Relaxed structures from a DFT study of Pt on Be's site in BeO (P63mc)

They can include metastable forms and reference structures, such as a clean host or a free molecule. Learned potentials proposed many of the starting structures, and made any amorphous part.

A periodic cell (Be51O52Pt, charge +1, atomic moments summing to 0.9 μB), relaxed in DD-RSH-CAM with forces of up to 0.22 eV/Å left:
104
Lattice="6.7271 6.991 0 -2.6908 9.3213 0 4.0363 2.3303 8.741" pbc="T T T"
Be 1.447 4.016 0.026
Be 5.313 6.062 0.026
Be -1.314 8.471 0.015
Be 3.926 8.507 0.02
Be 0.082 10.857 0.01
Be 5.375 11.007 0.021
O 1.336 8.546 1.649
O 2.703 10.869 1.642
O 4.033 13.209 1.648
O 1.36 3.903 1.664
O 4.035 3.866 1.685
O 0.005 6.215 1.651
O 2.699 6.226 1.651
O 5.371 6.197 1.664
O -1.354 8.54 1.653
O 4.024 8.541 1.651
O 6.689 8.567 1.737
O 0 10.869 1.651
O 5.386 10.895 1.653
Be 2.667 3.088 2.161
Be 1.349 5.457 2.191
Be 4.026 5.454 2.162
Be 0 7.766 2.188
Be 2.676 7.774 2.192
Be 5.343 7.752 2.22
Be -1.337 10.081 2.195
Be 1.352 10.089 2.181
Be 4.042 10.098 2.185
Be 6.725 10.144 2.219
Be 2.718 12.409 2.15
Be 5.386 12.446 2.191
Be 4.034 14.755 2.19
O 2.69 3.106 3.837
O 1.347 5.445 3.835
O 4.032 5.43 3.837
O -0.001 7.767 3.833
O 2.687 7.77 3.834
O 5.371 7.764 3.843
O 8.069 7.763 3.829
O 1.345 10.095 3.823
O 4.033 10.102 3.831
O 6.727 10.113 3.845
O 2.683 12.429 3.832
O 5.379 12.436 3.835
O 4.035 14.756 3.831
Be 4.031 3.881 4.013
Be 1.333 3.901 4.369
Be 2.676 6.228 4.367
Be 5.4 6.219 4.364
Be 1.34 8.544 4.364
Be 4.03 8.548 4.372
Be 6.727 8.549 4.366
Be -0.001 10.85 4.356
Be 2.684 10.86 4.361
Be 5.371 10.883 4.371
Be 4.045 13.213 4.365
Be 6.726 13.211 4.37
Be 5.382 15.527 4.366
O 2.686 6.244 6.005
O 5.407 6.237 5.992
O 4.037 8.548 6.018
O 9.403 8.511 5.986
O 1.336 8.552 6.01
O 6.737 8.555 6.011
O 2.679 10.871 5.999
O 5.367 10.881 6.014
O 8.049 10.878 6.005
O 4.037 13.204 6.002
O 6.738 13.205 6.019
O 5.381 15.515 6.011
O 3.978 3.917 6.482
Be 4.053 5.614 6.54
Be 2.676 7.804 6.548
Be 9.271 9.996 6.538
Be 1.335 10.093 6.544
Be 6.695 10.105 6.547
Be 8.083 12.431 6.546
Be 4.041 14.751 6.548
Be 8.054 7.726 6.55
Be 5.402 7.803 6.55
Be 4.036 10.09 6.551
Be 2.779 12.373 6.56
Be 5.403 12.429 6.551
Be 6.731 14.753 6.55
O 6.727 5.412 8.211
O 4.132 5.892 8.165
O 8.028 7.656 8.21
O 2.665 7.839 8.201
O 5.439 7.85 8.201
O 9.067 9.79 8.164
O 4.046 10.066 8.201
O 6.668 10.112 8.199
O 2.957 12.266 8.167
O 5.446 12.427 8.204
O 8.137 12.408 8.205
O 6.738 14.741 8.21
O 8.058 17.09 8.202
Pt 3.891 3.965 8.497
Be 4.058 8.556 8.738
Be 6.74 8.567 8.734
Be 5.361 10.872 8.738
Be 6.764 13.194 8.733
Be 5.377 15.48 8.737
Be 8.064 15.552 8.734

A periodic cell (Be51O52Pt, atomic moments summing to 1.9 μB), relaxed in DD-RSH-CAM with forces of up to 0.13 eV/Å left:
104
Lattice="6.7271 6.991 0 -2.6908 9.3213 0 4.0363 2.3303 8.741" pbc="T T T"
Be 1.401 3.991 0.001
Be 5.308 6.118 0.002
Be 2.723 10.877 0
Be 1.332 13.162 0.002
Be 4.018 13.235 0.002
O 0.003 6.22 1.648
O 4.039 8.544 1.642
O -1.346 8.551 1.647
O 5.396 10.89 1.642
O 1.353 3.901 1.659
O 4.034 3.871 1.66
O 2.7 6.225 1.659
O 5.37 6.208 1.66
O 1.342 8.551 1.65
O 0.003 10.871 1.653
O 2.704 10.879 1.651
O 4.03 13.217 1.656
O 6.727 8.551 1.932
Be 2.689 3.105 2.191
Be 4.031 5.429 2.194
Be 1.349 5.453 2.186
Be 0.001 7.771 2.184
Be 2.688 7.776 2.186
Be 5.362 7.755 2.246
Be -1.328 10.088 2.236
Be 1.354 10.098 2.181
Be 4.05 10.102 2.178
Be 6.736 10.131 2.246
Be 2.691 12.432 2.19
Be 5.384 12.444 2.184
Be 4.036 14.769 2.184
O 2.688 3.11 3.849
O 4.034 5.433 3.849
O 1.347 5.451 3.829
O 0.003 7.769 3.833
O 2.689 7.781 3.831
O 1.353 10.097 3.822
O 4.044 10.103 3.828
O 2.688 12.433 3.846
O 5.383 12.439 3.83
O 4.041 14.768 3.827
O 5.359 7.764 3.87
O 8.09 7.755 3.867
O 6.726 10.132 3.871
Be 1.339 3.905 4.368
Be 4.031 3.886 4.382
Be 2.684 6.231 4.353
Be 5.392 6.221 4.364
Be 1.343 8.549 4.363
Be 4.032 8.551 4.38
Be 6.73 8.553 4.371
Be 0.007 10.861 4.361
Be 2.693 10.868 4.352
Be 5.377 10.891 4.378
Be 4.044 13.217 4.353
Be 6.729 13.213 4.366
Be 5.388 15.531 4.377
O 2.676 6.25 5.985
O 5.417 6.24 5.984
O 4.038 8.549 6.024
O 9.413 8.512 5.981
O 1.336 8.554 6.008
O 6.737 8.561 6.02
O 2.689 10.855 5.986
O 5.369 10.886 6.02
O 8.049 10.897 5.995
O 4.06 13.213 5.986
O 6.736 13.212 6.014
O 5.386 15.519 6.018
O 4.029 3.892 6.093
Be 4.05 5.57 6.499
Be 9.316 10.03 6.502
Be 1.338 10.1 6.542
Be 2.761 12.391 6.502
Be 8.083 12.44 6.541
Be 4.041 14.756 6.545
Be 8.063 7.742 6.555
Be 2.678 7.801 6.551
Be 5.401 7.795 6.558
Be 4.036 10.095 6.556
Be 6.707 10.111 6.553
Be 5.4 12.436 6.553
Be 6.73 14.759 6.554
O 4.088 5.908 8.078
O 9.041 9.827 8.082
O 2.964 12.271 8.101
O 6.717 5.419 8.202
O 8.027 7.67 8.209
O 5.434 7.85 8.208
O 2.651 7.854 8.204
O 4.048 10.071 8.203
O 6.658 10.116 8.204
O 5.446 12.435 8.206
O 8.119 12.425 8.201
O 6.735 14.751 8.209
O 8.055 17.103 8.2
Pt 3.933 3.948 8.612
Be 4.052 8.56 8.734
Be 6.739 8.565 8.74
Be 2.721 10.83 8.735
Be 7.976 10.841 8.731
Be 5.361 10.88 8.738
Be 4.1 13.19 8.738
Be 9.416 13.333 8.731

A periodic cell (Be51O52Pt, charge -1, atomic moments summing to 1 μB), relaxed in DD-RSH-CAM with forces of up to 0.27 eV/Å left:
104
Lattice="6.7271 6.991 0 -2.6908 9.3213 0 4.0363 2.3303 8.741" pbc="T T T"
O 1.345 3.9 1.661
O 4.031 3.878 1.657
O 0 6.214 1.651
O 2.696 6.228 1.657
O 5.368 6.218 1.658
O -1.339 8.544 1.651
O 1.339 8.552 1.65
O 4.031 8.552 1.652
O 0.01 10.871 1.66
O 2.702 10.887 1.657
O 5.383 10.895 1.655
O 4.024 13.223 1.657
O 6.728 8.551 2.003
Be 2.683 3.106 2.184
Be 1.347 5.448 2.18
Be 4.031 5.437 2.186
Be 0 7.77 2.179
Be 2.69 7.781 2.179
Be 5.367 7.771 2.234
Be -1.335 10.094 2.235
Be 1.352 10.101 2.178
Be 4.048 10.103 2.179
Be 6.725 10.119 2.237
Be 2.687 12.437 2.189
Be 5.379 12.441 2.182
Be 4.032 14.779 2.175
O 2.684 3.113 3.845
O 4.031 5.435 3.844
O 1.343 5.454 3.824
O 0.002 7.769 3.833
O 2.685 7.782 3.83
O 1.352 10.097 3.822
O 4.042 10.102 3.833
O 2.687 12.434 3.842
O 5.379 12.443 3.831
O 4.037 14.774 3.824
O 5.349 7.763 3.878
O 8.097 7.754 3.877
O 6.719 10.144 3.88
Be 1.334 3.909 4.371
Be 4.03 3.887 4.39
Be 2.679 6.231 4.352
Be 5.384 6.223 4.368
Be 4.029 8.548 4.385
Be 1.342 8.55 4.364
Be 6.727 8.557 4.363
Be 0.006 10.867 4.366
Be 2.692 10.866 4.352
Be 5.374 10.893 4.386
Be 4.042 13.223 4.352
Be 6.726 13.214 4.365
Be 5.387 15.536 4.378
O 2.663 6.25 5.972
O 5.409 6.234 5.985
O 4.035 8.541 6.027
O 9.415 8.521 5.981
O 1.332 8.554 6.006
O 6.733 8.563 6.02
O 2.69 10.841 5.973
O 5.365 10.888 6.027
O 8.045 10.908 5.987
O 4.065 13.221 5.973
O 6.73 13.219 6.008
O 5.384 15.526 6.015
O 4.036 3.891 6.07
Be 4.032 5.548 6.522
Be 1.337 10.106 6.54
Be 9.332 10.057 6.531
Be 2.777 12.378 6.518
Be 8.075 12.444 6.543
Be 4.036 14.757 6.544
Be 2.674 7.792 6.563
Be 5.398 7.783 6.566
Be 8.066 7.757 6.559
Be 4.035 10.087 6.568
Be 6.713 10.114 6.565
Be 5.397 12.44 6.564
Be 6.725 14.764 6.556
O 3.097 12.182 8.049
O 4.024 5.918 8.056
O 9.025 9.872 8.057
O 6.725 5.422 8.192
O 8.036 7.688 8.207
O 5.439 7.825 8.21
O 2.633 7.851 8.209
O 4.064 10.022 8.208
O 6.657 10.12 8.208
O 5.473 12.443 8.21
O 8.09 12.447 8.192
O 6.728 14.763 8.208
O 8.058 17.105 8.191
Pt 4.071 3.912 8.668
Be 5.39 6.268 8.727
Be 4.051 8.528 8.73
Be 9.362 8.516 8.723
Be 6.738 8.568 8.732
Be 2.736 10.83 8.722
Be 5.364 10.876 8.729
Be 8.026 10.862 8.72
Be 4.086 13.179 8.726
Be 6.76 13.213 8.738
Be 9.406 13.283 8.727
Be 5.364 15.509 8.736
Be 8.051 15.572 8.738

A periodic cell (Be51O52Pt, charge -2), relaxed in DD-RSH-CAM with forces of up to 0.13 eV/Å left:
104
Lattice="6.7271 6.991 0 -2.6908 9.3213 0 4.0363 2.3303 8.741" pbc="T T T"
Be 2.717 10.873 -0.001
Pt 0.344 1.358 0.245
O 4.035 3.882 1.649
O 4.02 13.216 1.649
O 1.346 3.891 1.678
O 0.012 6.193 1.655
O 2.695 6.216 1.653
O 5.362 6.216 1.673
O -1.306 8.464 1.705
O 1.344 8.535 1.656
O 4.004 8.543 1.651
O 0.091 10.876 1.708
O 2.72 10.876 1.658
O 5.375 10.907 1.653
Be -1.357 10.103 2.121
Be 2.691 3.094 2.189
Be 1.353 5.431 2.178
Be 4.035 5.432 2.179
Be 0.011 7.744 2.195
Be 2.681 7.77 2.175
O 6.573 8.635 2.151
Be 1.372 10.089 2.188
Be 4.058 10.094 2.173
Be 2.688 12.428 2.175
Be 5.376 12.442 2.17
Be 4.038 14.774 2.179
Be 5.31 7.767 2.272
Be 6.697 10.162 2.274
O 2.68 3.11 3.842
O 4.023 5.427 3.833
O 1.346 5.454 3.828
O 0.01 7.754 3.848
O 2.68 7.773 3.833
O 1.358 10.077 3.826
O 4.051 10.091 3.829
O 2.688 12.425 3.823
O 5.379 12.443 3.821
O 4.028 14.773 3.824
O 5.306 7.734 3.925
O 8.095 7.751 3.869
O 6.716 10.184 3.928
Be 6.718 8.552 4.322
Be 2.693 10.848 4.333
Be 4.048 13.228 4.331
Be 1.34 3.912 4.389
Be 4.021 3.881 4.372
Be 2.681 6.223 4.359
Be 5.369 6.204 4.387
Be 1.341 8.538 4.372
Be 4.016 8.54 4.407
Be -0.003 10.859 4.356
Be 5.367 10.9 4.403
Be 6.726 13.206 4.374
Be 5.386 15.543 4.364
O 2.679 10.82 5.932
O 4.076 13.238 5.929
O 4.033 3.885 6
O 2.663 6.235 5.976
O 5.403 6.214 6
O 1.334 8.538 6.012
O 4.024 8.54 6.044
O 9.42 8.525 5.982
O 6.727 8.557 6.017
O 5.351 10.89 6.042
O 8.05 10.909 5.999
O 6.724 13.209 6.017
O 5.388 15.534 6.014
Be 2.743 12.398 6.412
Be 2.649 3.092 6.549
Be 1.337 10.099 6.532
Be 4.041 14.756 6.537
Be 4.029 5.481 6.551
Be 2.678 7.77 6.57
Be 5.39 7.765 6.565
Be 8.072 7.771 6.553
Be 4.015 10.096 6.583
Be 6.715 10.107 6.558
Be 5.374 12.442 6.577
Be 8.074 12.437 6.553
Be 6.722 14.759 6.555
O 3.11 12.186 7.865
O 4.003 5.795 8.059
O 9.094 9.946 8.059
O 6.741 5.432 8.181
O 8.048 7.715 8.206
O 2.642 7.826 8.21
O 5.419 7.793 8.211
O 4.05 10.031 8.22
O 6.661 10.106 8.204
O 5.461 12.437 8.22
O 8.085 12.439 8.198
O 6.727 14.758 8.205
O 8.054 17.085 8.177
Be 5.355 6.198 8.725
Be 4.046 8.528 8.733
Be 6.731 8.551 8.725
Be 9.4 8.576 8.722
Be 2.675 10.9 8.735
Be 5.359 10.873 8.732
Be 8.04 10.856 8.71
Be 4.009 13.198 8.739
Be 9.423 13.246 8.717
Be 5.367 15.521 8.729
Be 8.055 15.566 8.731

A periodic cell (Be51O52Pt, charge -3, atomic moments summing to 0.8 μB), relaxed in DD-RSH-CAM with forces of up to 0.23 eV/Å left:
104
Lattice="6.7271 6.991 0 -2.6908 9.3213 0 4.0363 2.3303 8.741" pbc="T T T"
Be 0.019 6.187 0
Be -0.156 10.911 0.013
Be 2.719 10.867 0.001
Pt 0.197 1.459 0.06
O 1.349 3.901 1.684
O 4.033 3.873 1.658
O 0.004 6.199 1.668
O 2.694 6.221 1.66
O 5.364 6.206 1.674
O -1.318 8.489 1.672
O 1.341 8.54 1.664
O 4.021 8.546 1.662
O 0.061 10.875 1.683
O 2.719 10.875 1.666
O 5.383 10.897 1.661
O 4.025 13.217 1.657
Be -1.433 10.145 1.82
Be 2.68 3.088 2.195
Be 1.351 5.44 2.184
Be 4.032 5.431 2.18
Be -0.001 7.765 2.191
Be 2.684 7.774 2.18
Be 5.346 7.758 2.244
Be 1.349 10.091 2.182
Be 4.06 10.092 2.185
Be 6.722 10.132 2.243
Be 2.69 12.426 2.179
Be 5.38 12.438 2.185
Be 4.042 14.784 2.184
O 6.686 8.567 2.387
O 2.674 3.105 3.84
O 4.017 5.42 3.829
O 1.348 5.465 3.83
O 0.005 7.753 3.846
O 2.669 7.78 3.836
O 1.36 10.082 3.824
O 4.052 10.092 3.836
O 2.691 12.424 3.821
O 5.372 12.451 3.83
O 4.031 14.774 3.825
O 5.257 7.706 3.924
O 6.715 10.237 3.926
O 8.129 7.724 4.016
Be 6.751 8.531 4.006
Be 2.691 10.848 4.34
Be 4.045 13.233 4.342
Be 1.333 3.916 4.391
Be 4.017 3.875 4.358
Be 2.679 6.228 4.354
Be 5.367 6.206 4.387
Be 1.332 8.543 4.369
Be 4.016 8.536 4.417
Be -0.013 10.847 4.382
Be 5.374 10.903 4.418
Be 6.724 13.211 4.376
Be 5.39 15.553 4.4
O 2.676 10.816 5.937
O 4.072 13.241 5.938
O 4.033 3.889 5.967
O 2.66 6.24 5.967
O 5.41 6.213 5.995
O 1.331 8.536 6.013
O 9.44 8.532 6.007
O 8.055 10.914 5.997
O 6.727 13.208 6.017
O 4.02 8.539 6.053
O 6.721 8.561 6.115
O 5.352 10.888 6.051
O 5.392 15.512 6.053
Be 2.649 3.087 6.535
Be 4.037 5.49 6.524
Be 8.053 7.781 6.548
Be 1.337 10.097 6.538
Be 2.753 12.39 6.452
Be 4.042 14.756 6.547
Be 2.681 7.772 6.575
Be 5.413 7.779 6.573
Be 4.021 10.097 6.601
Be 6.716 10.084 6.568
Be 5.371 12.434 6.605
Be 8.073 12.435 6.551
Be 6.721 14.753 6.568
O 3.222 12.114 7.869
O 4 5.851 8.025
O 9.062 9.926 8.044
O 6.744 5.446 8.185
O 8.064 7.707 8.226
O 2.64 7.824 8.218
O 5.422 7.783 8.235
O 4.073 9.995 8.225
O 6.668 10.112 8.228
O 5.508 12.428 8.217
O 8.096 12.441 8.198
O 6.738 14.754 8.216
O 8.059 17.072 8.178
Be 5.355 6.186 8.73
Be 6.737 8.549 8.718
Be 9.413 8.572 8.724
Be 2.654 10.921 8.723
Be 5.36 10.882 8.727
Be 8.043 10.861 8.719
Be 9.422 13.238 8.723
Be 5.375 15.518 8.732
Be 8.061 15.561 8.737

A periodic cell (Be51O52Pt, charge -4), relaxed in DD-RSH-CAM with forces of up to 0.11 eV/Å left:
104
Lattice="6.7271 6.991 0 -2.6908 9.3213 0 4.0363 2.3303 8.741" pbc="T T T"
Be 0.011 6.192 0.009
Be 1.318 8.554 0.008
Be -0.083 10.875 0.003
Be 2.715 10.871 0.019
Be 1.328 13.176 0.014
Be 4.023 13.233 0.018
Pt 0.042 1.541 0.084
O 4.012 8.555 1.645
O 5.371 10.906 1.646
O 1.365 3.909 1.656
O 4.034 3.869 1.673
O 0.001 6.204 1.675
O 2.698 6.224 1.667
O 5.369 6.19 1.651
O -1.325 8.506 1.663
O 1.338 8.544 1.676
O 0.042 10.87 1.671
O 2.71 10.876 1.674
O 4.027 13.214 1.67
Be 1.175 0.873 1.8
Be 5.568 7.88 1.769
Be 6.734 9.891 1.765
Be 2.661 3.085 2.203
Be 1.343 5.422 2.188
Be 4.044 5.452 2.192
Be -0.009 7.773 2.2
Be 2.711 7.776 2.189
Be 1.337 10.093 2.194
Be 4.078 10.082 2.197
Be 2.69 12.426 2.193
Be 5.392 12.414 2.197
Be 4.038 14.796 2.193
O 6.723 8.558 2.597
O 4.023 5.423 3.838
O 1.347 5.457 3.83
O 2.672 7.782 3.839
O 1.364 10.081 3.829
O 4.049 10.094 3.848
O 2.692 12.423 3.833
O 5.376 12.444 3.84
O 4.039 14.771 3.832
O 2.677 3.099 3.851
O 0.009 7.744 3.854
O 5.282 7.729 4.138
O 8.155 7.702 4.125
Be 6.718 8.553 4.131
O 6.708 10.208 4.153
Be 2.681 6.232 4.345
Be 2.701 10.842 4.344
Be 4.051 13.232 4.342
Be 1.307 3.897 4.411
Be 4.016 3.877 4.367
Be 5.385 6.243 4.405
Be 1.337 8.539 4.373
Be 4.042 8.53 4.439
Be -0.012 10.838 4.404
Be 5.389 10.88 4.443
Be 6.726 13.197 4.376
Be 5.394 15.547 4.425
O 2.676 10.821 5.948
O 4.074 13.229 5.946
O 4.044 3.885 5.99
O 5.436 6.179 6.022
O 2.658 6.252 5.955
O 1.326 8.534 6.025
O 8.09 10.94 6.033
O 6.725 13.202 6.027
O 6.774 17.852 6.025
O 3.997 8.561 6.104
O 5.32 10.905 6.106
O 5.396 15.484 6.084
O 6.742 8.556 6.191
Be 2.757 12.386 6.45
Be 2.641 3.08 6.528
Be 4.045 5.508 6.49
Be 1.343 10.095 6.546
Be 2.682 7.777 6.591
Be 5.413 7.776 6.563
Be 8.065 7.77 6.557
Be 4.013 10.102 6.621
Be 6.722 10.097 6.557
Be 5.366 12.433 6.606
Be 8.082 12.444 6.551
Be 4.047 14.741 6.562
Be 6.722 14.745 6.583
O 3.125 12.167 7.902
O 4.009 5.906 7.957
O 9.017 9.871 8.003
O 6.735 5.422 8.197
O 8.058 7.678 8.242
O 2.628 7.832 8.23
O 5.419 7.804 8.247
O 6.652 10.137 8.24
O 5.465 12.45 8.238
O 8.077 12.454 8.189
O 6.735 14.752 8.233
O 8.064 17.079 8.186
O 4.047 10.024 8.252
Be 5.358 6.198 8.716
Be 9.398 8.544 8.721
Be 6.737 8.561 8.718
Be 2.671 10.91 8.73
Be 8.055 10.869 8.715
Be 9.423 13.215 8.721

A periodic cell (Be51O52Pt, charge +2), relaxed in DD-RSH-CAM with forces of up to 0.18 eV/Å left:
104
Lattice="6.7271 6.991 0 -2.6908 9.3213 0 4.0363 2.3303 8.741" pbc="T T T"
Be 1.508 4.047 0.045
Be 5.333 5.997 0.045
Be 2.704 6.243 0.001
Be 0.022 6.262 0.003
Be -1.372 8.486 0.034
Be 1.314 8.544 0.019
Be -0.007 10.893 0.03
Be 1.336 13.167 0.01
Be 4.053 13.196 0.017
Be 3.956 8.402 0.053
Be 2.46 10.991 0.107
Be 5.495 11.032 0.055
O 2.69 10.867 1.64
O 1.37 3.915 1.67
O 4.04 3.863 1.693
O 0.005 6.229 1.654
O 2.699 6.228 1.653
O 5.374 6.184 1.671
O -1.367 8.546 1.658
O 1.329 8.547 1.659
O 4.013 8.526 1.659
O 6.637 8.598 1.661
O -0.022 10.869 1.652
O 5.397 10.916 1.661
O 4.04 13.2 1.663
Be 2.663 3.09 2.172
Be 1.349 5.467 2.201
Be 4.025 5.458 2.171
Be 5.336 7.746 2.214
Be -0.007 7.768 2.202
Be 2.669 7.771 2.206
Be -1.365 10.085 2.176
Be 1.328 10.073 2.205
Be 4.054 10.092 2.182
Be 6.726 10.154 2.215
Be 2.728 12.422 2.18
Be 5.397 12.458 2.216
Be 4.034 14.749 2.205
O 2.69 3.097 3.832
O 1.352 5.443 3.843
O 4.038 5.433 3.835
O 0.002 7.758 3.849
O 2.691 7.774 3.837
O 5.375 7.77 3.831
O 8.054 7.762 3.808
O 1.345 10.091 3.826
O 4.032 10.109 3.828
O 6.725 10.107 3.833
O 2.686 12.428 3.841
O 4.04 14.75 3.838
O 5.389 12.441 3.86
Be 4.028 3.883 3.991
Be 1.332 3.889 4.35
Be 5.412 6.227 4.348
Be -0.009 10.835 4.338
Be 2.687 6.234 4.353
Be 1.343 8.536 4.371
Be 6.725 8.549 4.362
Be 4.034 8.555 4.369
Be 2.682 10.861 4.368
Be 5.374 10.883 4.372
Be 4.047 13.213 4.378
Be 6.743 13.201 4.394
Be 5.385 15.522 4.364
O 2.721 6.255 5.988
O 5.436 6.256 5.973
O 1.345 8.54 6.02
O 4.044 8.565 6.021
O 6.744 8.553 6.009
O 8.056 10.844 5.984
O 2.665 10.89 6.019
O 5.368 10.881 6.023
O 4.024 13.2 6.031
O 5.395 15.495 6.014
O 6.711 17.798 5.963
O 6.787 13.164 6.087
O 3.934 3.942 6.42
Be 4.094 5.65 6.489
Be 8.054 7.709 6.544
Be 2.693 7.809 6.543
Be 5.41 7.821 6.549
Be 9.257 9.943 6.486
Be 1.332 10.075 6.546
Be 6.696 10.099 6.54
Be 2.731 12.398 6.545
Be 8.189 12.368 6.516
Be 6.749 14.731 6.548
Be 4.052 14.758 6.545
Be 4.028 10.107 6.554
Be 5.404 12.421 6.552
O 9.123 9.694 8.148
O 6.746 5.424 8.219
O 4.25 5.882 8.152
O 8.024 7.648 8.213
O 2.684 7.82 8.204
O 5.435 7.881 8.206
O 4.013 10.128 8.21
O 6.676 10.13 8.202
O 8.627 12.119 8.194
O 2.735 12.388 8.22
O 5.379 12.436 8.222
O 6.745 14.72 8.225
O 8.06 17.049 8.21
Pt 3.727 4.061 8.397

A periodic cell (Be51O52Pt), relaxed in DD-RSH-CAM with forces of up to 0.24 eV/Å left:
104
Lattice="6.7271 6.991 0 -2.6908 9.3213 0 4.0363 2.3303 8.741" pbc="T T T"
Be 1.378 3.977 -0.001
Be -1.287 8.47 0.003
Be 3.943 8.54 0.003
Be 5.353 10.985 0.005
O 1.349 3.901 1.657
O 4.031 3.878 1.674
O 0 6.212 1.652
O 2.694 6.232 1.652
O 5.37 6.214 1.657
O -1.344 8.538 1.657
O 1.336 8.553 1.653
O 4.024 8.558 1.658
O 0.013 10.872 1.657
O 2.703 10.885 1.652
O 5.378 10.896 1.66
O 4.027 13.223 1.653
O 6.729 8.551 1.774
Be 2.667 3.096 2.149
Be 1.345 5.453 2.182
Be 4.028 5.461 2.153
Be 0.001 7.767 2.185
Be 2.682 7.783 2.185
Be 5.359 7.769 2.204
Be -1.328 10.086 2.206
Be 1.355 10.098 2.182
Be 4.043 10.106 2.185
Be 6.722 10.128 2.205
Be 2.71 12.424 2.151
Be 5.38 12.444 2.186
Be 4.033 14.771 2.182
O 2.692 3.117 3.835
O 1.345 5.448 3.828
O 4.033 5.432 3.835
O 0 7.772 3.834
O 2.687 7.776 3.833
O 5.373 7.769 3.845
O 8.08 7.768 3.846
O 1.348 10.101 3.827
O 4.036 10.104 3.836
O 6.726 10.117 3.845
O 2.683 12.437 3.833
O 5.378 12.441 3.834
O 4.035 14.767 3.83
Be 4.033 3.887 4.06
Be 1.33 3.907 4.371
Be 2.674 6.231 4.365
Be 5.395 6.224 4.37
Be 4.032 8.548 4.373
Be 1.341 8.55 4.366
Be 6.729 8.556 4.369
Be 0.003 10.864 4.369
Be 2.689 10.862 4.365
Be 5.374 10.887 4.372
Be 4.048 13.223 4.365
Be 6.726 13.216 4.366
Be 5.383 15.535 4.371
O 2.676 6.242 5.99
O 5.398 6.234 5.994
O 4.038 8.541 6.016
O 9.409 8.53 5.992
O 1.332 8.558 6.008
O 6.733 8.56 6.014
O 2.691 10.855 5.991
O 5.372 10.884 6.014
O 8.051 10.896 5.995
O 4.058 13.214 5.991
O 6.735 13.218 6.009
O 5.379 15.529 6.012
O 4.038 3.889 6.476
Be 4.035 5.586 6.581
Be 8.06 7.748 6.558
Be 2.672 7.8 6.559
Be 5.398 7.792 6.56
Be 9.293 10.035 6.582
Be 1.337 10.107 6.55
Be 4.043 10.081 6.56
Be 6.704 10.113 6.56
Be 2.813 12.359 6.578
Be 5.41 12.436 6.558
Be 8.078 12.443 6.551
Be 4.035 14.756 6.552
Be 6.725 14.765 6.555
O 4.034 5.932 8.138
O 8.989 9.857 8.136
O 3.118 12.178 8.134
O 6.721 5.418 8.202
O 8.029 7.679 8.21
O 5.44 7.833 8.205
O 2.634 7.858 8.205
O 4.064 10.022 8.204
O 6.647 10.123 8.204
O 5.484 12.441 8.205
O 8.098 12.445 8.198
O 6.726 14.764 8.211
O 8.054 17.109 8.197
Pt 4.04 3.897 8.525
Be 4.051 8.532 8.733
Be 9.346 8.479 8.74
Be 6.734 8.575 8.729
Be 5.36 10.876 8.733
Be 4.136 13.178 8.74
Be 6.77 13.211 8.731
Be 5.363 15.501 8.73
Be 8.05 15.576 8.731

A periodic cell (Be51O52Pt, charge +3, atomic moments summing to 0.9 μB), relaxed in r2SCAN with forces of up to 0.29 eV/Å left:
104
Lattice="6.7271 6.991 0 -2.6908 9.3213 0 4.0363 2.3303 8.741" pbc="T T T"
Be 0.013 6.228 0.011
Be 2.694 6.232 0.011
Be 1.322 8.541 0.015
Be 2.709 10.876 0.012
Be 1.36 13.165 0.01
Be 4.029 13.204 0.006
Be 1.494 4.019 0.066
Be 5.331 6.02 0.068
Be -1.336 8.405 0.063
Be 3.876 8.549 0.064
Be 0.136 10.916 0.059
Be 5.316 11.015 0.064
O 2.706 10.865 1.645
O 1.359 3.896 1.665
O 4.038 3.871 1.695
O 0.004 6.219 1.651
O 2.695 6.222 1.654
O 5.377 6.199 1.666
O -1.352 8.537 1.657
O 1.34 8.545 1.651
O 4.03 8.54 1.656
O 6.705 8.556 1.718
O 0.002 10.871 1.658
O 5.387 10.888 1.656
O 4.041 13.205 1.651
Be 2.669 3.088 2.184
Be 1.345 5.465 2.204
Be 4.019 5.459 2.176
Be 5.318 7.733 2.238
Be 0.012 7.76 2.208
Be 2.668 7.768 2.208
Be -1.299 10.057 2.223
Be 1.364 10.081 2.198
Be 4.04 10.097 2.209
Be 6.726 10.175 2.236
Be 2.73 12.405 2.162
Be 5.392 12.454 2.208
Be 4.04 14.745 2.212
O 1.346 5.442 3.836
O 0.002 7.766 3.841
O 2.691 7.771 3.837
O 5.381 7.768 3.837
O 8.068 7.762 3.829
O 1.349 10.093 3.827
O 4.038 10.098 3.835
O 6.726 10.102 3.837
O 2.693 12.425 3.846
O 5.385 12.431 3.841
O 4.041 14.754 3.835
O 2.69 3.102 3.85
O 4.037 5.435 3.85
Be 4.038 3.88 3.961
Be 0.004 10.84 4.349
Be 1.327 3.903 4.356
Be 2.67 6.232 4.354
Be 5.412 6.221 4.354
Be 1.342 8.539 4.37
Be 4.031 8.548 4.374
Be 6.729 8.547 4.375
Be 2.688 10.85 4.354
Be 5.371 10.882 4.374
Be 4.057 13.214 4.357
Be 6.728 13.21 4.375
Be 5.389 15.523 4.373
O 2.686 6.236 6.003
O 5.414 6.234 5.991
O 1.342 8.548 6.022
O 4.039 8.547 6.021
O 9.408 8.507 5.987
O 6.737 8.552 6.019
O 2.679 10.87 6.007
O 5.368 10.88 6.02
O 8.05 10.879 6
O 4.04 13.209 6.011
O 6.741 13.199 6.033
O 5.384 15.518 6.021
O 3.99 3.905 6.445
Be 4.054 5.6 6.43
Be 9.277 10.001 6.427
Be 2.778 12.377 6.445
Be 8.054 7.73 6.54
Be 2.682 7.801 6.537
Be 5.398 7.801 6.538
Be 1.337 10.082 6.536
Be 4.039 10.089 6.54
Be 6.693 10.1 6.537
Be 5.405 12.425 6.541
Be 8.082 12.43 6.527
Be 4.053 14.76 6.539
Be 6.734 14.752 6.548
O 6.729 5.424 8.221
O 4.13 5.804 8.155
O 8.037 7.701 8.215
O 2.684 7.812 8.203
O 5.405 7.82 8.203
O 9.123 9.834 8.15
O 4.028 10.104 8.203
O 6.685 10.101 8.201
O 2.864 12.339 8.188
O 5.413 12.425 8.209
O 8.16 12.384 8.213
O 6.74 14.74 8.219
O 8.06 17.095 8.213
Pt 3.923 3.939 8.486
